Calculated properties

Crystal & Space group & System & Functional & Result & measured \\
\hline
ZrMo3N4 & P-3m1 & at 6 GPa & r²SCAN & a 2.881 Å; c-axis lattice parameter 11.46 Å; D_calc 8.767 g cm⁻³; average nearest-neighbour interatomic distance 2.172 Å; minimum first-shell coordination distance d_min of Mo 2.150 Å; longest Mo–neighbour distance in the first coordination sphere 2.186 Å & - \\
TaW6 & I4/mmm, No. 139 & (001) in-plane biaxial strain of -0.75% & GGA-PBE & a 3.174 Å; c-axis lattice parameter 22.59 Å; D_calc 18.73 g cm⁻³; average nearest-neighbour interatomic distance 2.750 Å; minimum first-shell coordination distance d_min of W 2.741 Å; longest W–neighbour distance in the first coordination sphere 2.797 Å & - \\
BaMn2As2O8 & R-3 & - & PBE+U & a 5.206 Å; c-axis lattice parameter 23.78 Å & - \\
NbW3Mo2 & Amm2, No. 38 & uniaxial [010] strain of +1.5% & r²SCAN & a 3.175 Å; b-axis length 4.584 Å; c-axis lattice parameter 13.40 Å; D_calc 14.24 g cm⁻³; average nearest-neighbour interatomic distance 2.724 Å; minimum first-shell coordination distance d_min of Mo 2.704 Å & - \\
Al2B4N5P & P3m1, No. 156 & - & PBE+D3(BJ) & a 2.566 Å; c-axis lattice parameter 21.70 Å; D_calc 2.660 g cm⁻³; average nearest-neighbour interatomic distance 1.678 Å & - \\
GeSn3S5Se3 & Pm & -0.8% biaxial strain in the (001) plane & PBE+D3(BJ) & a 6.305 Å; b-axis length 3.647 Å; c-axis lattice parameter 11.77 Å; D_calc 5.067 g cm⁻³; average nearest-neighbour interatomic distance 2.553 Å; minimum first-shell coordination distance d_min of S 2.439 Å & - \\
Al2TaNbO8 & Cm, No. 8 & (001) in-plane biaxial strain of -2% & GGA-PBE & a 15.86 Å; b-axis length 3.541 Å; c-axis lattice parameter 5.170 Å; D_calc 5.215 g cm⁻³; average nearest-neighbour interatomic distance 1.837 Å; minimum first-shell coordination distance d_min of Al 1.791 Å & - \\
Ga2AlB3N6 & R3, No. 146 & 1.5 GPa & rev-vdW-DF2 & a 4.912 Å; c-axis lattice parameter 18.80 Å; D_calc 3.587 g cm⁻³; average nearest-neighbour interatomic distance 1.561 Å; minimum first-shell coordination distance d_min of Ga 1.781 Å; longest Ga–neighbour distance in the first coordination sphere 1.781 Å & - \\
VNb2TaC4 & R3m, No. 160 & uniaxial [0001] strain of +0.5% & GGA-PBE & a 3.121 Å; c-axis lattice parameter 30.53 Å; D_calc 9.009 g cm⁻³; average nearest-neighbour interatomic distance 2.193 Å; minimum first-shell coordination distance d_min of V 2.137 Å; longest V–neighbour distance in the first coordination sphere 2.156 Å & - \\
La3Si2 & P4/mbm, No. 127 & - & LDA & a 7.770 Å; c-axis lattice parameter 4.331 Å; D_calc 6.006 g cm⁻³; average nearest-neighbour interatomic distance 2.850 Å; minimum first-shell coordination distance d_min of La 3.149 Å; longest La–neighbour distance in the first coordination sphere 3.195 Å & a = 7.87, c = 4.5 Å, density = 5.633 g/cm³ (X-ray) \\
Mo2SSe3 & Imm2, No. 44 & (010) in-plane biaxial strain of -1% & r2SCAN+D3(BJ) & a 3.237 Å; b-axis length 25.83 Å; c-axis lattice parameter 5.606 Å; D_calc 6.531 g cm⁻³; average nearest-neighbour interatomic distance 2.477 Å; minimum first-shell coordination distance d_min of S 2.398 Å & - \\
MnTe (manganese telluride) & P6_3/mmc, No. 194 & (0001) in-plane biaxial strain of +1.2% & GGA-PBEsol & a 4.026 Å; c-axis lattice parameter 12.79 Å; D_calc 6.757 g cm⁻³; average nearest-neighbour interatomic distance 2.805 Å; minimum first-shell coordination distance d_min of Te 2.789 Å; longest Te–neighbour distance in the first coordination sphere 2.853 Å & unstrained MnTe (α, NiAs type, P63/mmc): density = 6.08 g/cm³ (293 K, X-ray unit cell volume) \\
Cu2In3 & C2/m, No. 12 & 5 GPa & r²SCAN & a 5.505 Å; b-axis length 3.145 Å; c-axis lattice parameter 10.66 Å; D_calc 8.611 g cm⁻³; average nearest-neighbour interatomic distance 2.688 Å; minimum first-shell coordination distance d_min of In 2.685 Å & - \\
Cd2TeSe & P-4m2, No. 115 & - & r²SCAN & a 4.495 Å; c-axis lattice parameter 6.325 Å; D_calc 5.606 g cm⁻³; average nearest-neighbour interatomic distance 2.717 Å; minimum first-shell coordination distance d_min of Se 2.685 Å; longest Se–neighbour distance in the first coordination sphere 2.685 Å & - \\
ScGaAlN3 & I4mm, No. 107 & uniaxial [110] strain of +3% & GGA-PBE & a 3.117 Å; c-axis lattice parameter 12.60 Å; D_calc 4.985 g cm⁻³; average nearest-neighbour interatomic distance 2.027 Å; minimum first-shell coordination distance d_min of Sc 2.165 Å; longest Sc–neighbour distance in the first coordination sphere 2.244 Å & - \\
Nb2CAs MAX phase & P63/mmc & -2.4% biaxial strain in the (0001) plane & r²SCAN & a 3.265 Å; c-axis lattice parameter 12.15 Å; D_calc 8.078 g cm⁻³; average nearest-neighbour interatomic distance 2.323 Å; minimum first-shell coordination distance d_min of As 2.666 Å; longest As–neighbour distance in the first coordination sphere 2.666 Å & unstrained Nb2CAs (MAX phase, P63/mmc): a = 3.31, c = 11.9 Å; unstrained Nb2CAs (P63/mmc): density = 8.025 g/cm³ (theoretical density from lattice parameters) \\
WMoO6 & P4mm & at 6 GPa & GGA-PBE & a 5.293 Å; c-axis lattice parameter 3.942 Å; D_calc 5.649 g cm⁻³; average nearest-neighbour interatomic distance 1.816 Å; longest W–neighbour distance in the first coordination sphere 1.898 Å; volumetric strain -4.406 % & - \\
Hf2S3Se & - & nanosheet, uniaxially strained in-plane by +3%, normal to a shortest lattice vector & GGA-PBE & a 3.656 Å; b-axis length 6.549 Å; average nearest-neighbour interatomic distance 2.573 Å; height difference Δz between the highest and lowest atoms 3.020 Å; minimum first-shell coordination distance d_min of S 2.544 Å; longest S–neighbour distance in the first coordination sphere 2.583 Å & - \\
Bi2O2BrI & P4mm, No. 99 & - & PBE+D3(BJ) & a 3.967 Å; c-axis lattice parameter 8.651 Å; D_calc 8.011 g cm⁻³; average nearest-neighbour interatomic distance 2.656 Å & - \\
Cr2Mn2O7 & Fdd2, No. 43 & - & PBE+U & a 7.957 Å; b-axis length 20.65 Å; c-axis lattice parameter 6.741 Å & - \\
Co2NiSi6 & P-3m1, No. 164 & - & GGA-PBEsol & a 3.758 Å; c-axis lattice parameter 9.264 Å; D_calc 5.059 g cm⁻³; average nearest-neighbour interatomic distance 2.284 Å; minimum first-shell coordination distance d_min of Co 2.265 Å; longest Co–neighbour distance in the first coordination sphere 2.313 Å & - \\
TiCrC2 & R-3m, No. 166 & - & GGA-PBEsol & a 2.930 Å; c-axis lattice parameter 14.43 Å; D_calc 5.753 g cm⁻³; average nearest-neighbour interatomic distance 2.057 Å; minimum first-shell coordination distance d_min of Ti 2.113 Å; longest Ti–neighbour distance in the first coordination sphere 2.113 Å & - \\
InCuO & Cmme, No. 67 & - & GGA-PBEsol & a 5.946 Å; b-axis length 8.509 Å; c-axis lattice parameter 4.038 Å; D_calc 6.320 g cm⁻³; average nearest-neighbour interatomic distance 1.992 Å; minimum first-shell coordination distance d_min of O 1.819 Å & - \\
Pd8In2Se & P4/mmm, No. 123 & - & LDA & a 3.963 Å; c-axis lattice parameter 10.88 Å; D_calc 11.28 g cm⁻³; average nearest-neighbour interatomic distance 2.648 Å; minimum first-shell coordination distance d_min of In 2.764 Å; longest In–neighbour distance in the first coordination sphere 2.806 Å & a = 4.007, c = 10.945 Å (powder X-ray diffraction) \\